Q: What does HSEsol give for Al8Fe4Lu [I4/mmm]?
A: The D(E) averaged from about 0.4 eV below to about 0.4 eV above EF is 0.329 states/eV per atom, the spin polarisation near the Fermi level is -29.26 % and the maximum site-projected spin moment is 2.564 μ_B.
In the lab, Al8Fe4Lu (I4/mmm) shows an ordered moment of 1.3 μB (for Fe).

Q: What does MS-PBEl give for IrAgCu6 [P4/mmm]?
A: The D(E) averaged from about 0.4 eV below to about 0.4 eV above EF is 0.621 states/eV per atom.

Task: estimate the OFR2 result for a nickel substitutional on gold in AuPdLa2Mg4 [Amm2] (1 out of 4).
Answer: D(E) averaged from about 0.4 eV below to about 0.4 eV above EF 0.611 states/eV per atom

Task: estimate the DFT-LDA result for neutral fluorine in an interstitial position in Hg2Cd4S5Te [C222] (24-atom simulation cell, with respect to the elemental phases) (remark: doubtful: it includes the strain energy of another functional's geometry).
Answer: energy of formation -2.04 eV

Q: What does DFT (r2SCAN) give for La4IrRh3Au2 [Cm]?
A: The heat of formation is -0.79 eV atom⁻¹.

Q: What does hybrid DFT (HSE06) give for a nickel substitutional on magnesium (site 2 of 3) in wadsleyite (Mg2SiO4) [Imma] (1 out of 16)?
A: The calculated maximum bandgap in the neighbourhood of the Fermi energy is 5.656 eV, the calculated HOMO-LUMO gap is 5.656 eV, the total magnetization of the cell is 2 μ_B and the maximum site-projected spin moment is 1.735 μ_B.
In the lab, undoped Mg2SiO4 (forsterite, olivine, Pnma) shows a band gap of 8.8 eV (approximate).

Task: estimate the DFT (PBEsol) result for D019 Co3Mo(0001) (d_slab = 4.0 Å).
Answer: WF 5.07 eV

Task: estimate the DFT (PBEsol) result for PtGdP(11-20) [P-6m2] (d_slab = 8.2 Å).
Answer: WF 3.92 eV

Task: estimate the r²SCAN+rVV10 result for Pt3Mg [Cmmm].
Answer: D(E) averaged from about 0.4 eV below to about 0.4 eV above EF 0.625 states/eV per atom

Task: estimate the DFT (PBEsol) result for MgBaSi [Pnma].
Answer: heat of formation -0.39 eV atom⁻¹

Task: estimate the hybrid DFT (HSE06) result for B2PSb(11-20) [R3m] (d_slab = 3.5 Å) (remark: doubtful: it includes the strain energy of another functional's geometry).
Answer: surface energy σ 0.89 J m-2

Q: What does DFT (PBEsol) give for Bi substituting for Pd (11-fold site) in Pd2Ge [P31m] (1 in 18)?
A: The ΔE_sub is 1.88 eV.